Computed values

[PBEsol] HgCd₃Te₄ (Cm): average volume per atom = 34.5 Å^3/atom
[PBEsol] Li4Si2PN3 (Amm2): average volume per atom = 16.2 Å^3/atom
[PET-OMat-S (machine-learned potential)] TiSe (Pnma): average volume per atom = 17.6 Å^3/atom; vs expt.: volume = 17.56 Å³/atom (diffraction)
[PBE+D3(BJ)] Hf₂Te₃S₃ (Pm): average volume per atom = 25.3 Å^3/atom
[PET-OMat-S (machine-learned potential)] ZrTi₂CN₂ (P3m1): average volume per atom = 10.7 Å^3/atom
[PBE+D3(BJ)] MgAl2S4 (R-3m): average volume per atom = 20.2 Å^3/atom; vs expt.: MgAl2S4 (Pnma): volume = 19.10 Å³/atom (diffraction)
[PBEsol] AgCs₃Cl₄ (Pm3̄m): average volume per atom = 36.2 Å^3/atom
[PET-OMat-S (machine-learned potential)] AlAg (I4₁/amd): average volume per atom = 16.9 Å^3/atom; vs expt.: AlAg (R-3m): volume = 17.18 Å³/atom (diffraction)
[r2SCAN] In4AsSb3 (P-43m): average volume per atom = 33.5 Å^3/atom
[PBEsol] Ir₆ThLaB₄ (P6/mmm): average volume per atom = 13.7 Å^3/atom
[PBE] GaIn₃Se₆ (R3): average volume per atom = 25.6 Å^3/atom
[r2SCAN] NiFe₂Mn (P4mm): average volume per atom = 12.1 Å^3/atom
[GFN1-xTB (tight binding)] InGaN2 (Pmn21): average volume per atom = 14.9 Å^3/atom
[SevenNet-0+D3(BJ) (machine-learned potential)] BiSbSe₂Te (R3m): average volume per atom = 28.9 Å^3/atom
[PBE] rock-salt NaBr: average volume per atom = 27.3 Å^3/atom; vs expt.: volume = 26.64 Å³/atom (diffraction)
[PBEsol] SnSi₃ (P4̄m2): average volume per atom = 23.2 Å^3/atom
[PET-OMat-S (machine-learned potential)] MoRuNi (C2/m): average volume per atom = 13.5 Å^3/atom
[PBEsol] NaK₃TeSO₈ (P3m1): average volume per atom = 16.1 Å^3/atom
[PBEsol] Pb5Se3Te2 (C2/m): average volume per atom = 30.2 Å^3/atom
[PBEsol] NiGdSi (P4/nmm): average volume per atom = 17.5 Å^3/atom
[PBE] SnGe (F-43m): average volume per atom = 30.0 Å^3/atom
[PBE] LaYO3 (P3m1): average volume per atom = 15.2 Å^3/atom
[PBEsol] cubic perovskite NbBaO₃: average volume per atom = 13.6 Å^3/atom; vs expt.: volume = 13.18 Å³/atom (diffraction)
[PBEsol] Rb₁₂IClBr₁₀ (C2/m): average volume per atom = 34.1 Å^3/atom